Calculated properties

When V2AlTlO8 [C2/m] is calculated with r2SCAN, the low-frequency dielectric constant is 10.5.
When Al2CeBaO6 [P4/mmm] is calculated with r2SCAN, the magnetization M is 0.00 μ_B/atom.
When ZrOSe [P4/nmm] is calculated with r2SCAN+rVV10, the largest Brillouin scattering figure of merit n⁷p²/ρv is 321 10⁻⁹ m² s/kg, the pressure coefficient of the mean refractive index is -1.41 10⁻³ per GPa, the max. stress optical coefficient (SOC) is 12.59 per TPa and the maximum acousto-optic figure of merit M_2 for longitudinal waves is 8.66 10⁻¹⁵ s³/kg.
When K2Au3BH4 [P3] is calculated with r2SCAN+rVV10, from the optical spectrum, the plasma frequency of the conduction electrons is 5.09 eV.
We ran r2SCAN+rVV10 on Nb2O5 [C2] and found that its average volume per atom is 11.0 Å^3/atom. In experiments on Nb2O5 (C2/c), the volume is 11.91 Å³/atom (diffraction).
We ran HSE06 on Al3Li5Si2P2 [P-4m2] and found that its theoretical energy gap is 0.95 eV.
We ran HSE06 on Pt2TeBr2 [I-4m2] and found that its theoretical direct band gap is 2.21 eV.
We ran optB88-vdW on Sn2NaRbP2 [P-6m2] and found that its ΔH_f is -0.35 eV per atom.
We ran isotropic Eliashberg theory in PBEsol on D019 MoRh3 [P63/mmc] and found that its superconducting transition temperature from isotropic Eliashberg theory is 0.6 K.
We ran HSE06 on BaN6 [R-3m] and found that its average volume per atom is 18.4 Å^3/atom.
We ran r2SCAN+rVV10 on Sr2Ni5Si3 [Ibam] and found that its ω_p (maximum over directions) is 3.88 eV and its ħω_p,max − ħω_p,min is 1.21 eV.
When CaNiIn2 [Cmcm] is calculated with r2SCAN, the magnetization M is 0.00 μ_B/atom.
We ran r2SCAN on chalcopyrite CdGeAs2 and found that its ΔH_f is -0.15 eV per atom. In the lab, it shows a formation enthalpy of -64.8 kJ/mol.
We ran r2SCAN on L12 Al3Lu and found that its magnetization M is 0.00 μ_B/atom.
We ran optB86b-vdW on ScTlO2 [Pmmn] and found that its ΔH_f is -2.56 eV per atom.
When Pd5La [P6/mmm] is calculated with linear response in PBEsol, the EPC constant λ is 0.56.
We ran r2SCAN on Rh3ScH4 [Pm-3m] and found that its average volume per atom is 8.4 Å^3/atom.
When Pt3Be4 [I4/mmm] is calculated with r2SCAN+rVV10, the theoretical energy gap is 0.00 eV.
When TcNaO4 [Fd-3m] is calculated with r2SCAN, the magnetization M is 0.00 μ_B/atom.
When YNb3O6 [C2/m] is calculated with r2SCAN, the magnetization M is 0.00 μ_B/atom.
We ran r2SCAN+rVV10 on HfSBr2 [Immm] (remark: or more) and found that its highest hole effective mass in any crystal direction is 50 m₀.
When In2ZnS4 [P3m1] is calculated with HSE06, the theoretical energy gap is 1.07 eV. Experiment gives In2ZnS4 (hexagonal, P63mc) an optical gap of 2.44 eV (powder, hydrothermal flower-like particles about 1 um across, approximate value, UV-vis diffuse reflectance).
When BiC2O4F [C2/m] is calculated with r2SCAN, the magnetization M is 0.00 μ_B/atom.
We ran PBEsol on GaZrRu2 [Fm-3m] and found that its magnetization M is 0.00 μ_B/atom.